{"formula": "Th2EuB6C3", "sg": "R-3m, No. 166", "xc": "r2SCAN", "calculated band gap [eV]": 0.00}
{"formula": "Li11Ge2Si2", "sg": "C2/m", "xc": "r2SCAN", "minimum plasma frequency over all directions [eV]": 1.56, "largest plasma energy ħω_p along any direction [eV]": 4.30, "vF (rms) [10⁵ m/s]": 5.40, "ρ0λ [10⁻¹⁶ Ω m²]": 31.2, "resistivity × electron MFP, best axis [10⁻¹⁶ Ω m²]": 16.7, "resistivity scaling figure of merit ρ0 × λ (worst axis) [10⁻¹⁶ Ω m²]": 94.7}
{"formula": "ZrTeSe", "sg": "P3m1, No. 156", "case": "at: A", "xc": "r2SCAN+rVV10, harmonic", "frequency of the lowest-lying optic mode at the Brillouin-zone centre (r²SCAN, imaginary taken as negative) [cm-1]": 100, "frequency of the top phonon branch at Γ at the r2SCAN level, ignoring LO-TO splitting [cm-1]": 238, "min. cell-doubling phonon freq. (r2SCAN, imaginary as negative) [cm-1]": 24, "r2SCAN most negative phonon frequency (0 if no imaginary modes) [cm-1]": 0, "max. phonon freq. (r2SCAN) [cm-1]": 242, "mean vibrational frequency from the r²SCAN functional [cm-1]": 130}
{"formula": "KH2SI", "sg": "Pmma, No. 51", "xc": "r2SCAN+rVV10", "maximum eigenvalue of the hole effective-mass tensor [m0]": 11.99, "splitting between the top two valence bands at the VBM [eV]": 0.00, "minimum energy separation to the next conduction band for states near the CBM [eV]": 0.79, "smallest energy separation to the next band among states near the valence band maximum [eV]": 0.00, "mean valence-band hole mass parallel to the layers [m0]": 3.14}
{"formula": "intermetallic Na5Li2Hg", "sg": "P4/mmm, No. 123", "xc": "r2SCAN", "solar-weighted absorptance of a planar surface [%]": 10, "Q_LSP (−ε′/ε″) at 555 nm": 4.78, "reflectance R at λ = 555 nm [%]": 88, "T_vis (daylight, 10 nm thick film) [%]": 68, "reflectance difference between polarizations at 555 nm [points]": 14, "median-to-maximum ratio of the plasma frequencies along the three principal axes": 0.94}
{"formula": "intermetallic BaGa2Al2", "sg": "I4/mmm, No. 139", "xc": "r2SCAN", "formation energy [eV atom⁻¹]": -0.44}
{"formula": "monoclinic zinc tungstate", "xc": "a calculation of effective masses (r2SCAN on HSE06's structure, without spin-orbit coupling)", "mean hole effective mass mh* [m0]": 2.25, "electron DOS mass [m0]": 1.60, "electron effective mass in the lightest direction [m0]": 1.11, "heaviest principal electron mass [m0]": 3.54, "energy of the next band above the CBM at the same k-point, relative to the CBM [eV]": 0.89, "m*_DOS,h [m0]": 7.37}
{"formula": "germanium dichloride (GeCl2)", "sg": "P4_12_12, No. 92", "xc": "optB86b-vdW", "calculated band gap [eV]": 2.28}
{"formula": "lutetium platinum telluride Lu5PtTe4", "sg": "R-3m, No. 166", "xc": "r2SCAN+rVV10", "formation energy [eV atom⁻¹]": -1.32}
{"formula": "lanthanum copper chloride La2Cu2Cl", "sg": "P-6m2, No. 187", "xc": "PBEsol", "ρ_max/ρ_min over crystal directions": 2.48, "phonon-limited resistivity along the most conductive direction at 300 K [μΩ cm]": 96.40, "300 K nanowire resistivity for a square cross section 8 nm on a side [μΩ cm]": 109.7, "τ_Drude(300 K) [fs]": 4.8, "Drude plasma frequency ωp from PBEsol [eV]": 2.92, "phonon-limited electrical resistivity at 77 K from the Ziman formula [μΩ cm]": 26.59}
{"formula": "ZnBe2S3", "sg": "Imm2", "case": "carriers: holes", "xc": "PBEsol, with HSE06's band energies", "full-matrix-element hole mobility along the axis where it is largest [cm2/V·s]": 99, "weighted hole mobility μ(m*_DOS/me)^(3/2) [cm2/V·s]": 74, "τm (holes) [fs]": 29, "relative contribution of acoustic modes to the resistivity of holes, to the nearest 5% [%]": 10, "hole DOS effective mass from the HSE06 band structure [m0]": 1.05}
{"formula": "sodium magnesium phosphate (NaMgPO4)", "sg": "I-4, No. 82", "xc": "r2SCAN", "volume [A^3/atom]": 14.0, "measured": "NaMgPO4 (P212121): volume = 10.93 Å³/atom (293 K, diffraction)"}
{"formula": "Y2CaCBr4", "sg": "P-3m1, No. 164", "case": "temperature: 300", "xc": "r2SCAN+rVV10", "maximum directional lattice thermal conductivity at 300 K from the Boltzmann transport equation with r2SCAN [W/m·K]": 5.01, "isotropic average of the lattice thermal conductivity tensor at 300 K without isotopic disorder (phonon Boltzmann equation, r2SCAN meta-GGA) [W/m·K]": 3.55, "relative weight of four-phonon processes in the scattering of heat-conducting phonons at 300 K (r2SCAN Boltzmann transport) [%]": 8, "phonon mean free path at which the normalized cumulative κL reaches 0.5 (BTE with r2SCAN, T = 300 K) [nm]": 19.9}
{"formula": "thorium osmium silicide ThOs2Si2", "sg": "I4/mmm, No. 139", "xc": "r2SCAN", "r2SCAN square-wire resistivity ρ (w = 8 nm, T = 300 K) [μΩ cm]": 23.0}
{"formula": "sodium titanium arsenide Na2TiAs2", "sg": "Ibam, No. 72", "xc": "r2SCAN+rVV10", "static relative permittivity": 20.2}
{"formula": "Nb10O23I4", "sg": "Cmm2, No. 35", "xc": "a switching path (energies and Berry phases in r2SCAN+rVV10)", "intrinsic coercive field [MV/cm]": 3.4}